Computed values

tetragonal Ru3TaTi2 in P4/mmm, tetragonal | DFT (PBE) (remark: doubtful: it includes the strain energy of another functional's geometry) | ΔHf: -0.58 eV per atom
cubic PbCsBr3, at 2 GPa | DFT (PBE) | volume: 39.4 A^3/atom [experimental value: PbCsBr3 (Pm-3m) at ambient pressure: volume = 40.45 Å³/atom (diffraction)]
TiWN2 in R-3m | LAK | average DOS within approximately ±0.2 eV of the Fermi level: 0.501 states/eV per atom | average Fermi velocity: 6.051 10⁵ m/s
nickeline (NiAs) in P63/mmc | DFT (PBEsol) | volume: 14.0 A^3/atom [experimental value: volume = 14.07 Å³/atom (diffraction)]